Crystal, Symmetry, Case, Theory, Remark, Result, lab value
Cd1 N2 W1, P63/mmc, -, DFT (PBEsol), -, compression modulus 208 GPa, -
Ni1 S2, R-3m, -, DFT-LDA, -, V/N 16.1 Å³/atom, "Ni1 S2 (Pa-3): volume = 15.24 Å³/atom (135 K, diffraction)"
Re4 Ta1 Ti1, F-43m, -, SevenNet-0 (machine-learned potential), without LO-TO splitting, highest-frequency Γ mode without LO–TO splitting 269 cm⁻¹, -
CuAu-ordered CuInS2, -, +0.8% isotropic strain within the (001) plane, evGW0@r2SCAN, -, computed lowest direct bandgap 0.514 eV; median energy of optical transitions 4.859 eV, "unstrained CuInS2 (chalcopyrite, I-42d): band gap = 1.5 eV"
hexagonal SrNiO3, P63/mmc, -, vdW-DF3-opt1, -, V/N 11.7 Å³/atom, -
C10H8N2S, P-1, at 1.5 GPa, MACE-MPA-0+D3(BJ) (machine-learned potential), doubtful: it relaxed to a cell whose proportions differ from the given one's by over 8%, V/N 9.8 Å³/atom, "C10H8N2S (P-1) at ambient pressure: volume = 10.49 Å³/atom (120 K, diffraction)"
Mn2 Ni6 Pd1 Pt5 Ru2, Fmm2, -, r2SCAN meta-GGA, -, formation energy -0.19 eV per atom, -
As1 In2 P1, Cm, -, PBEsol+D3(BJ), doubtful: it includes the strain energy of another functional's geometry, relative energy E_rel (reference: Cm ordering) 1.250 meV/atom, -
B19 VPt, Pmma, +1.2% uniaxial strain along [100], MEAM (force field), -, V/N 14.1 Å³/atom, unstrained VPt (P4/mmm): volume = 14.08 Å³/atom (diffraction)
Au1 Lu1 O1 S1, Cmme, -, DFT (PBEsol), doubtful: the gap is so narrow that the bands may be crossed or inverted, computed lowest direct bandgap 0.109 eV, -
C10H10Br2N2, P-1, at 4 GPa, EV93, -, computed lowest direct bandgap 0.813 eV, -
Pt2 Pu2 Sn1, P4/mbm, -, r2SCAN meta-GGA, -, net magnetization 2.04 μB per atom, -
Co2 Pt1 Si2 Ti1, P-4m2, -, DFT (PBEsol), without LO-TO splitting, highest-frequency Γ mode without LO–TO splitting 410 cm⁻¹, -
As1 S2, C2/m, +1% uniaxial deformation along [010], rev-vdW-DF2, doubtful: the cell may not be fully relaxed, electron effective mass m* 0.43 mₑ, -
VF3, Pm-3m, spins parallel, DFT (PBEsol), -, net magnetization 0.50 μB per atom, -
Ag2 Ir1 Mo2 Pt3, Pmm2, -, r2SCAN meta-GGA, -, compression modulus 244 GPa, -
VSn2Se6, C2/m, +3% uniaxial strain along [010], rev-vdW-DF2, -, computed band gap 0.00 eV, -
C8 Cr1 Ta4 W1 Zr2, P-1, -3% isotropic strain within the (001) plane, r2SCAN meta-GGA, -, lattice constant a 5.330 Å; b lattice parameter 6.146 Å; c-axis length 6.391 Å; density 11.88 g/cm³; avg. NN distance r_NN 2.154 Å; distance from tantalum to the closest atom in its first coordination shell 2.119 Å, -
Br4 Mn1 Rb2, Fmmm, -2% uniaxial deformation along [001], optPBE-vdW, -, largest atomic spin magnetic moment 4.318 Bohr magnetons, -
V3Rh2Pt, P4/mmm, -, MACE-MPA-0 (machine-learned potential), -, formation energy -0.43 eV per atom, -
Co2AgCu, Cm, -, r2SCAN meta-GGA, -, computed band gap 0.00 eV, -
Bi1 Ge1 Te3, P-31m, -, r2SCANh, -, computed band gap 0.86 eV, -
Ag2 Cu1 In1 La4, R-3m, -, SOGGA, -, "near-Fermi-level density of states (DOS, window half-width ≈ 0.2 eV) 1.002 states/eV per atom", -
CsSnH, P21/m, -, DFT (PBEsol), -, density 4.329 g/cm³; avg. NN distance r_NN 2.181 Å; lattice constant a 5.683 Å; b lattice parameter 4.700 Å; c-axis length 7.765 Å; conventional unit cell angle β 110.9 deg, -